stannite-type Cu2HgGeS4, -2% strain applied along the [100] axis
functional: PBEsol+SOC
total energy per atom referenced to zero strain: 1.194 meV atom⁻¹
uniaxial stress σ (positive in tension): -0.967 GPa

double perovskite Cs2NaSmCl6, pressure: 2 GPa
functional: GGA-PBEsol
volume: 28.7 Å³/atom

RhCoZnAl (space group F-43m)
functional: MACE-MPA-0 (machine-learned potential)
B_0: 176 GPa

β-Li3TaO4, -3% strain applied along the [100] axis
functional: BEEF-vdW
calculated band-gap energy: 4.75 eV
experiment: unstrained Li3TaO4 (C2/c): smallest direct gap = 4.85 eV (diffuse reflectance)

HfFe2Al (space group Fm-3m)
functional: GGA-PBEsol
net spin moment: 0.22 Bohr magnetons per atom

Cs3Cu2I (space group P4/mmm), at the lattice parameters of Cs3Au2I
functional: GGA-PBEsol
harmonic mean of the directional hole effective masses: 0.190 m_e
second-order elastic constant C11: 17.62 GPa
second-order elastic constant C12: 3.86 GPa
second-order elastic constant C13: 21.68 GPa
second-order elastic constant C33: -50.86 GPa

Ni5Cu7 (space group P3m1), pressure: 1.5 GPa
functional: GGA-PBEsol
volume: 10.8 Å³/atom

LiLa2FeO6 (space group R-3)
functional: MACE-MPA-0 (machine-learned potential)
remark: not the ground state
volume: 11.9 Å³/atom

Zn2TiO4 (space group I4/mmm)
functional: WC
calculated minimum direct band gap: 0.853 eV
experiment: Zn2TiO4 (cubic inverse spinel, Fd-3m): optical gap = 3.44 eV (direct Tauc plot, phase assigned within multiphase powder, diffuse reflectance Tauc plot)

TiCr5Ga2 (space group P-4m2), -1.5% strain applied along the [100] axis
functional: PET-OMat-S (machine-learned potential)
volume: 12.6 Å³/atom

Ni2Pd4Cu3Al3 (space group P3m1)
functional: SevenNet-l3i5 (machine-learned potential)
volume: 13.4 Å³/atom

CaHF (space group F-43m)
functional: r²SCAN
volume: 13.4 Å³/atom

high-temperature V3O5 (space group C2/c), at 5 GPa
functional: r²SCAN
DOS within ~0.4 eV of E_F: 0.486 states/eV per atom
near-E_F spin polarization: 99.87 %
maximum spin magnetic moment on a single atom: 1.731 μ_B
experiment: V3O5 (P2/c) at ambient pressure: ordered moment = 1.05 μB (for V, 1.5 K, neutron powder diffraction)

beta-PbO (space group Pbcm), -0.8% strain applied along the [001] axis
functional: HSE06+D3
longest center-to-vertex distance in the Pb coordination polyhedron: 2.449 Å
average Poisson strain: 0.332 %

SrTa2O6 (space group P4/mmm), (001) in-plane biaxial strain of +2%
functional: r2SCANh
onset of the high-absorption region (α ≥ 10/μm): 4.538 eV
R(589 nm): 13.47 %
optical constant n at 589 nm: 2.160
extinction coefficient at 589 nm: 0.000
optical constant n at 193 nm: 2.243
extinction coefficient at 193 nm: 1.137

HfScRu (space group Pmmm), +1.5% strain applied along the [010] axis
functional: r²SCAN
DOS within ~0.4 eV of E_F: 0.758 states/eV per atom
total energy per atom referenced to zero strain: 1.743 meV atom⁻¹
uniaxial stress σ (positive in tension): 2.133 GPa

Ni7PtAl4 (space group Pm)
functional: r2SCAN+rVV10
volume: 11.6 Å³/atom

Pb3SSe2 (space group C2/c)
functional: GGA-PBEsol
formation enthalpy: -0.54 eV/atom

AuIn2 (space group Fm-3m), +1.5% uniaxial strain along [111]
functional: HSE
DOS within ~0.2 eV of E_F: 0.305 states/eV per atom
average v_F: 13.71 10⁵ m/s

Co2TiCu2 (space group R-3m)
functional: GGA-PBEsol
net spin moment: 0.06 Bohr magnetons per atom

Mo4CuGeC2 (space group P-6m2), at the lattice parameters of Mo4AuGeC2
functional: GGA-PBEsol
DOS within ~0.2 eV of E_F: 0.622 states/eV per atom
modulus of rigidity (Hill average): 76.75 GPa
Young's modulus E in the Hill approximation: 200.8 GPa
second-order elastic constant C11: 303.7 GPa
second-order elastic constant C12: 103.0 GPa
second-order elastic constant C13: 130.4 GPa

ordered Ge2.5Si2.5C (space group Cm), +1.6% strain applied along the [010] axis
functional: BLYP
DOS within ~0.4 eV of E_F: 0.108 states/eV per atom

La3GdIn4 (space group P4/mmm)
functional: PET-OMat-S (machine-learned potential)
second-order elastic constant C44: 35.91 GPa
isotropic Poisson ratio (VRH): 0.358

VGe (space group P213)
functional: PET-OMat-S (machine-learned potential)
volume: 14.6 Å³/atom

Mo2CrRuN4 (space group P-3m1), ordering with P-3m1 symmetry, 9% of pairs unlike
functional: GGA-PBEsol
volume: 9.4 Å³/atom

AmS2 (space group P21/m)
functional: MS1
remark: not the ground state
formation enthalpy: -1.41 eV/atom

BaIn (space group P-1)
functional: GGA-PBEsol
volume: 36.1 Å³/atom

Ca2IrNi3P4 (space group P-4m2), pressure: 4 GPa
functional: HISS+SOC
DOS within ~0.2 eV of E_F: 0.349 states/eV per atom

Ga3AlN2P2 (space group Pm)
functional: GGA-PBEsol
remark: doubtful: the gap is so narrow that the bands may be crossed or inverted
calculated minimum direct band gap: 0.177 eV

NaMgSbCl6 (space group P312)
functional: GGA-PBEsol
lowest optical phonon frequency at Γ (imaginary shown as negative): 37.67 cm⁻¹
mean clamped-ion dielectric constant: 3.496
n_avg (long-wavelength limit, mean over directions): 1.870
n_e − n_o: -0.141

InGa3BAs5 (space group R3m), pressure: 4 GPa
functional: r²SCAN
unit-cell edge length a: 3.886 Å
c lattice constant: 48.25 Å
D_calc: 5.602 g/cc
avg. NN distance r_NN: 2.329 Å
d_min(Ga–first shell): 2.388 Å
longest center-to-vertex distance in the Ga coordination polyhedron: 2.412 Å

Ag3CuSe2 (space group R32), (11-20) plane strained biaxially by -1.5%, remaining dimensions unchanged
functional: r²SCAN
avg. NN distance r_NN: 2.496 Å
d_min(Se–first shell): 2.285 Å
longest center-to-vertex distance in the Se coordination polyhedron: 2.285 Å